Calculated properties

| Formula | Space group | System | Method | Remark | E_form [eV atom⁻¹] | observed |
|---|---|---|---|---|---|---|
| Na4Ag4Se2TeS | #107 | - | r2SCAN meta-GGA | doubtful: it includes the strain energy of another functional's geometry | -0.69 | - |
| blue gold (AuIn2) | - | - | DFT-LDA | doubtful: it includes the strain energy of another functional's geometry | -0.22 | formation enthalpy -18 kcal/mol (298.15 K) |
| MgSiO3 | R3c | - | MACE-MPA-0 (machine-learned potential) | - | -2.73 | MgSiO3 (I): formation enthalpy -1548.9 kJ/mol (298.15 K, HF solution calorimetry) |
| ZrTaN2 | C2/m | - | PET-MAD-S 1.6 (machine-learned potential) | - | -1.62 | - |
| NaCu4S4 | #164 | - | MACE-MPA-0 (machine-learned potential) | - | -0.38 | - |
| PtTe | #166 | - | DFT (PBEsol) | - | -0.35 | - |
| Hf3N2O3 | #63 | - | r2SCAN+rVV10 | - | -3.00 | - |
| Li3LaAg4 | #229 | - | DFT (PBEsol) | - | -0.04 | - |
| SiO2 | P6222 | - | WC | doubtful: it includes the strain energy of another functional's geometry | -2.76 | SiO2 (P3121): formation enthalpy -910.9 kJ/mol (298 K, Kubaschewski thermochemical tables) |
| GdNi5 | #191 | - | PET-OMat-S (machine-learned potential) | - | -0.30 | formation enthalpy -165 kJ/mol (powder, direct synthesis calorimetry) |
| Nb2O5 | #55 | - | SevenNet-0 (machine-learned potential) | doubtful: it relaxed to a cell whose proportions differ from the given one's by over 8% | -2.52 | Nb2O5 (phase not stated): formation enthalpy -455.2 kcal/mol (298 K, combustion calorimetry) |
| In2Ga2N3As | Cm | - | DFT (PBEsol) | - | 0.02 | - |
| LuOs2Si2 | I4/mmm | - | DFT (PBEsol) | - | -0.67 | - |
| Ti3CN2 | P-3m1 | - | DFT (PBE) | - | -1.48 | - |
| Mg2GeSiN4 | #7 | - | SevenNet-l3i5 (machine-learned potential) | - | -0.91 | - |
| W2MoReSe4S4 | - | sheet | DFT (PBE) | doubtful: it includes the strain energy of another functional's geometry | -0.57 | - |
| zircon-type ScAsO4 | I41/amd | - | optB88-vdW | - | -2.45 | - |
| beta-Y2Si2O7 | - | - | TPSS | - | -3.33 | - |
| Au3MgZn2 | #164 | - | DFT-LDA | doubtful: it includes the strain energy of another functional's geometry | -0.37 | - |
| CrB-type CaSi | Cmcm | - | PET-OMAD-S (machine-learned potential) | - | -0.59 | formation enthalpy -99.21 kJ/mol, or -0.5141 eV/atom (powder, 298 K, Knudsen effusion mass spectrometry and microbalance) |
| ordered HfSi0.5Sn0.5 | #11 | - | DFT (PBE) | doubtful: it includes the strain energy of another functional's geometry | -0.48 | - |
| ReSnS2Te2 | Imm2 | - | DFT (PBE) | doubtful: it includes the strain energy of another functional's geometry | -0.25 | - |
| YNiO3 | #62 | - | DFT (PBE) | - | -2.19 | - |
| ScCdInO4 | #160 | - | r2SCAN meta-GGA | - | -2.31 | - |